Simulation summary

C14 HfMn₂; revPBE; E_f: -0.24 eV atom⁻¹ [measured: formation enthalpy = -60.9 kJ/mol (powder, high-temperature direct synthesis calorimetry)]
alpha-ThC₂ (space group C2/c, No. 15); vdW-DF3-opt2; E_f: -0.33 eV atom⁻¹ [measured: formation enthalpy = -122.2 kJ/mol, or -0.4222 eV/atom (monoclinic, 298 K)]
Cu₂Sb (space group P4/nmm, No. 129); r2SCAN; E_coh: 3.41 eV atom⁻¹
orthorhombic Ag2SO4 (space group Fddd); r2SCAN; E_coh: 3.85 eV atom⁻¹
α-MgH2 (space group P42/mnm), on the r2SCAN structure; HSE06 with spin-orbit coupling; theoretical bandgap: 4.84 eV
Mo₅Ge₃ (space group P6₃/mcm, No. 193); HSEsol; E_f: -0.04 eV atom⁻¹
BaHo2CuO5 (space group Pnma); r²SCAN0 (remark: in its own antiferromagnetic order; 4f moments left out); net magnetic moment μ: 0.00 μ_B/atom
monoclinic Li₂ZrO₃; rVV10; theoretical Eg^dir: 3.85 eV [measured: smallest direct gap = 5.5 eV (powder, UV-vis diffuse reflectance)]
cubic InP (space group F-43m, No. 216); revPBE+D3; rigidity modulus μ of the isotropic aggregate: 30.5 GPa; aggregate Young's modulus: 79.3 GPa; isotropic Poisson's ratio: 0.301; single-crystal elastic constant C11: 91.7 GPa; single-crystal elastic constant C12: 53.5 GPa; single-crystal elastic constant C13: 53.5 GPa [measured: shear modulus = 34.3 GPa (isotropic average of measured elastic constants), Young's modulus = 89 GPa, Poisson's ratio = 0.36, C11 = 101.1 GPa (zincblende, 300 K), C12 = 56.1 GPa]
iron pyrite (FeS₂); r²SCAN, at 300 K with vibrations; atomic volume: 13.3 Å^3/atom [measured: volume = 13.24 Å³/atom (diffraction)]
NaCl-type HfC; HSE06+D3; rigidity modulus μ of the isotropic aggregate: 215 GPa; aggregate Young's modulus: 506 GPa; isotropic Poisson's ratio: 0.176; single-crystal elastic constant C11: 581 GPa; single-crystal elastic constant C12: 101 GPa; single-crystal elastic constant C13: 101 GPa [measured: shear modulus = 179 GPa (rock salt), Young's modulus = 424.4 GPa (ceramic, 298 K, sample density 11.94 g/cm3), Poisson's ratio = 0.17 (rock salt), C11 = 500 GPa (B1 NaCl, 298 K), C12 = 114 GPa (B1 NaCl, 298 K)]
Heusler Pd₂ZrAl; PBE; E_f: -0.81 eV atom⁻¹
CsCl-type CsAu (space group Pm-3m, No. 221), on the r2SCAN structure; G0W0 from PBE; theoretical Eg^dir: 2.98 eV
bismuthinite (Bi₂S₃); r²SCAN0 (remark: without LO-TO splitting); maximum zone-center phonon frequency (no LO-TO splitting): 325 cm⁻¹
Ag2WO4 (space group Pnn2); optB88-vdW (remark: without LO-TO splitting); maximum zone-center phonon frequency (no LO-TO splitting): 853 cm⁻¹ [measured: Ag2WO4 (Fd-3m): highest zone-centre phonon = 912 cm⁻¹ (powder, micro-Raman)]
LaAuSb₂ (space group P4/nmm, No. 129); HSE06; E_f: -0.89 eV atom⁻¹